Computed values

## NiO, freestanding sheet
r²SCAN results
remark: doubtful
work function: 5.02 eV

## GaIn2As3 [Cmcm], at 6 GPa
AM05 results
computed band gap: 0.00 eV

## SiO2 [C2/c], +1.6% biaxial strain in the (010) plane, other dimensions held
mBJ results
computed smallest direct gap: 8.449 eV
expt.: unstrained SiO2 (P42/mnm): optical gap = 8.75 eV (single crystal, 290 K, optical absorption threshold)

## GeSe2 [I-42d], +4.5% uniaxial strain along [001]
GGA-PBEsol results
remark: without LO-TO splitting
top optical phonon: 279 cm⁻¹

## antifluorite Li2S [Fm-3m], -1% biaxial strain in the (001) plane
HSE06@PBE results
computed smallest direct gap: 5.475 eV

## Ta2NbW2C5 [C2/m]
WC results
density of states within about 0.2 eV of the Fermi level: 0.406 states/eV per atom

## FeSe [P4/nmm], +1.5% uniaxial strain along [110]
optB88-vdW results
remark: doubtful
computed band gap: 0.00 eV

## TaNbV2O10 [Pm], +1.12% shear strain between [010] and [100]
GGA-PBE results
mean distance to the nearest neighbour: 1.776 Å
shortest distance from V to its first shell of neighbours: 1.596 Å
longest distance from V to its first shell of neighbours: 1.756 Å

## cinnabar (HgS) [P3221]
HSEsol results
computed band gap: 2.05 eV
expt.: band gap = 2.0 eV (hexagonal, 300 K)

## Cs4MgAs2Cl12 [R-3m]
SevenNet-0 (machine-learned potential) results
elastic constant C44: 2.02 GPa

## Ba2LaNbO6 [C2/m], -1.5% uniaxial strain along [001]
GGA-PBE results
longest distance from Ba to its first shell of neighbours: 2.822 Å
mean transverse strain: 0.536 %

## Zn6Te5Se [P31m]
Stillinger-Weber (force field) results
shear modulus (Hill average): 23.54 GPa
Young's modulus (Hill average): 62.42 GPa
elastic constant C11: 94.71 GPa
elastic constant C12: 46.19 GPa
elastic constant C13: 40.44 GPa
elastic constant C33: 94.12 GPa

## CsAu [Pm-3m], -1.5% uniaxial strain along [111]
PET-OMAD-S (machine-learned potential) results
volume: 35.7 Å³ per atom
expt.: unstrained CsAu (Pm-3m): volume = 38.60 Å³/atom (293 K, diffraction)

## rutile-type NiF2, -0.8% biaxial strain in the (001) plane
GGA-PBE results
net moment: 0.00 μB per atom

## Cs3Bi2 [C2/c], -0.5% uniaxial strain along [100]
GGA-PBEsol results
lattice constant a: 9.862 Å
lattice constant b: 10.37 Å
lattice constant c: 10.01 Å
density: 5.477 g/cm³
mean distance to the nearest neighbour: 3.498 Å
shortest distance from Bi to its first shell of neighbours: 2.939 Å
expt.: Cs3Bi2 (C2/c): a = 10.078, b = 10.321, c = 10.145 Å (on the paper's own axes)

## EuCoInSn3 [Cmmm]
PBE+U results
volume: 26.5 Å³ per atom

## Na2SrSiS4 [I-42m]
r²SCAN results
energy of formation: -1.50 eV per atom

## CrAlO2Cl2 [Pmm2], -1.5% uniaxial strain along [010]
LDA+U results
volume: 14.5 Å³ per atom

## FeNbAs2Cl2 [P-6m2], spins alternating (10-10) planes
PBE+D3(BJ) results
density: 5.660 g/cm³
mean distance to the nearest neighbour: 2.466 Å

## CoPtNi6Si8 [Pm], at 2.5 GPa
optB86b-vdW results
density of states within about 0.4 eV of the Fermi level: 0.273 states/eV per atom

## InGa2BN4 [P3m1], at 8 GPa
PET-MAD-S 1.6 (machine-learned potential) results
volume: 10.6 Å³ per atom

## rutile SnO2 [P4_2/mnm]
GGA-PBE results
volume: 13.0 Å³ per atom
expt.: volume = 11.92 Å³/atom (diffraction)

## Sn5Ge4Si [Cm]
GGA-PBEsol results
energy of formation: 0.06 eV per atom

## InNbP2I2 [P2/m], at 3 GPa
optB88-vdW results
density of states within about 0.2 eV of the Fermi level: 0.499 states/eV per atom